Calculated properties

chalcopyrite copper aluminium ditelluride was studied in DFT-r2SCAN, where its average volume per atom equals 27 Å³/atom. Within DFT-r2SCAN, tetragonal Ag2BeSiTe4 (#82) is found to have an average volume per atom of 28 Å³/atom. trigonal Sc2IrSbI2 (#156) (no spin) was studied in r²SCAN+rVV10, where its average volume per atom equals 29 Å³/atom. monoclinic Hf2WC3 (#12) was studied in DFT-r2SCAN, where its average volume per atom equals 12 Å³/atom. Within r²SCAN+rVV10, monoclinic MgNiO3 (#12) is found to have an average volume per atom of 10 Å³/atom. Within DFT-r2SCAN, monoclinic Al2Ge2O7 (#15) is found to have an average volume per atom of 11 Å³/atom. Experiment gives it a volume of 11.39 Å³/atom (diffraction). Within DFT-r2SCAN, monoclinic Co4GeP3 (#6) is found to have an average volume per atom of 12 Å³/atom. triclinic Lu7AgGe4O20 (#2) was studied in DFT-r2SCAN, where its average volume per atom equals 13 Å³/atom. CsSr5N10 (P4/mmm) was studied in DFT-PBEsol, where its average volume per atom equals 17 Å³/atom. orthorhombic CdF2·2H2O (#20) was studied in r²SCAN+rVV10, where its average volume per atom equals 9 Å³/atom. SnTe4 (I41/a) was studied in r²SCAN+rVV10, where its average volume per atom equals 35 Å³/atom. Within DFT-r2SCAN, tetragonal Pb15GdGeS15 (#107) is found to have an average volume per atom of 27 Å³/atom. anhydrite (anhydrous calcium sulfate) (#63) was studied in r²SCAN+rVV10, where its average volume per atom equals 12 Å³/atom. Experiment gives CaSO4 (Cmcm) a volume of 12.72 Å³/atom (diffraction). tetragonal ordered Zr0.5Ti0.5N (#123) was studied in DFT-r2SCAN, where its average volume per atom equals 11 Å³/atom. Within HSEsol, Ag4Mg7Ga4SnSe16 (P1) is found to have an average volume per atom of 25 Å³/atom. tetragonal Sr4Ti3GeO12 (#128) was studied in DFT-r2SCAN, where its average volume per atom equals 12 Å³/atom. Within r²SCAN+rVV10, tetragonal MgIn9 (#123) is found to have an average volume per atom of 25 Å³/atom. Within DFT-r2SCAN, hexagonal ordered Sc0.5Al0.5HfN (#194) is found to have an average volume per atom of 14 Å³/atom. Within DFT-r2SCAN, GeAs (C2/m) is found to have an average volume per atom of 25 Å³/atom. NaLa5Si12O2N20 (P4) was studied in DFT-HSE06, where its average volume per atom equals 12 Å³/atom. Within r²SCAN+rVV10, monoclinic Hg2CdTe3 (#9) is found to have an average volume per atom of 35 Å³/atom. WPO5F (P21/c) was studied in HSE06+D3, where its average volume per atom equals 13 Å³/atom. KGd11BiCu3O24 (P1) was studied in DFT-HSE06, where its average volume per atom equals 14 Å³/atom. Within r²SCAN+rVV10, tetragonal CsAgI2 (#129) is found to have an average volume per atom of 41 Å³/atom.